Calculated properties

Task: estimate the HISS result for K2NiPbO4 (P2/m) (spins ferromagnetic).
Answer: maximum site-projected spin moment 1.780 Bohr magnetons

Task: estimate the CHGNet 0.3.0 (machine-learned potential) result for HfNi2Al5 (I4/mmm) (-1.5% biaxial strain in the (001) plane).
Answer: E(ε) − E(0) 1.476 meV per atom and mean in-plane stress σ_∥ (positive = tensile) -1.051 GPa

Task: estimate the SevenNet-0 (machine-learned potential) result for Rb2NaTa3Se9 (P-3m1).
Answer: mean atomic volume 27 Å3/atom

Q: What does DFT (r2SCAN) give for ZrMnCoSn (F-43m)?
A: The mass density is 8.884 g/cc, the average nearest-neighbor distance is 2.699 Å, the length of lattice vector a is 6.232 Å and the Zr-site bond length averaged over the 8 nearest neighbours is 2.699 Å.

Q: What does SevenNet-0 (machine-learned potential) give for LiAg2 (Fd-3m)?
A: The E_f is -0.1 eV per atom.

Task: estimate the PET-OMat-S (machine-learned potential) result for L12 NbRu3 (Pm-3m) (+2.4% uniaxial strain along [110]).
Answer: E(ε) − E(0) 7.681 meV per atom and axial stress under uniaxial loading (tensile positive) 6.736 GPa

Q: What does DFT (r2SCAN) give for HfZrPt12In2 (I4/mmm) (+1.5% biaxial strain in the (110) plane)?
A: The length of lattice vector a is 5.680 Å, the unit-cell edge length c is 16.24 Å, the mass density is 18.02 g/cc, the average nearest-neighbor distance is 2.810 Å, the min. In–1NN distance is 2.840 Å and the longest In bond length in the first coordination shell is 2.913 Å.

Task: estimate the rMS-RPBEl result for V7Rh (I4/mmm) (-3% biaxial strain in the (001) plane, other dimensions held).
Answer: E(ε) − E(0) 40.36 meV per atom and mean in-plane stress σ_∥ (positive = tensile) -17.32 GPa

Q: What does SevenNet-l3i5 (machine-learned potential) give for LiSr2AgO4 (P4/mmm) (remark: without LO-TO splitting)?
A: The maximum zone-center phonon frequency (no LO-TO splitting) is 549 cm^-1.

Task: estimate the DFT-PBEsol result for SrNbNO2 (P4/mmm).
Answer: θ_D from elastic constants 635.9 K

Q: What does SevenNet-0 (machine-learned potential) give for RePt6Zn (P4/mmm)?
A: The bulk modulus K is 251 GPa.

Task: estimate the DD-RSH-CAM result for LaTaN2O (Fmmm).
Answer: calculated minimum direct band gap 1.506 eV
In the lab, LaTaN2O (alloy, Imma) shows a band gap of 2.0 eV (optical measurement).